According to BEEF-vdW, rhombohedral Mg₆SeTe₅ (space group R3, rhombohedral) (+1% biaxial strain parallel to (10-10)) has a calculated energy band gap of 2.19 eV.

At the evGW@r2SCAN level, monoclinic RbC₂N₂Br (space group C2/m, monoclinic) (-2.25% equibiaxial strain in (001), other strain components zero) shows a calculated energy band gap of 9.18 eV.

At the HSE06 level, Ta5V (space group P-3m1) shows a calculated energy band gap of 0.00 eV.

At the SOGGA11-X level, triclinic MgIn₂SeS₂Te (space group P1, triclinic) shows a calculated energy band gap of 3.83 eV.

According to HSE06, orthorhombic Y₂Ru₂Zn (space group Immm, orthorhombic) (shear strain of +3.6% between the [010] and [100] directions) has a calculated energy band gap of 0.00 eV.

According to TM, AgBTe2 (space group C2/m) has a calculated energy band gap of 0.00 eV.

At the OFR2 level, HfVN2 (space group Pmmn) (remark: not the ground state; doubtful) shows a calculated energy band gap of 0.00 eV.

At the HSE06 level, rhombohedral Sn₅S₂Se₂Te (space group R3m, rhombohedral) (+2.4% equibiaxial strain in (10-10), other strain components zero) (remark: doubtful: the cells may differ in a second way, such as a distortion that only some of them made, so their differences needn't come from the stated change) shows a calculated energy band gap of 0.39 eV.

According to HSE06, SrGaP (space group P4/nmm) has a calculated energy band gap of 0.00 eV.

At the GLLB-SC level, orthorhombic In₂Ga₄PAs₅ (space group Pmm2, orthorhombic) (under uniaxial strain of -1.2% in the [001] direction) shows a calculated energy band gap of 0.73 eV.

At the HSE06 level, orthorhombic ordered Mg₀.₅Zn₀.₅O (space group Pmmn, orthorhombic) (at 8 GPa) shows a calculated energy band gap of 4.49 eV. In the lab, Mg0.5Zn0.5O (alloy, P63mc) shows a band gap of 4.5 eV (film).

At the BEEF-vdW level, monoclinic hafnium dioxide shows a calculated energy band gap of 4.14 eV. When it is measured, the band gap is 6.0 eV (monoclinic, approximate).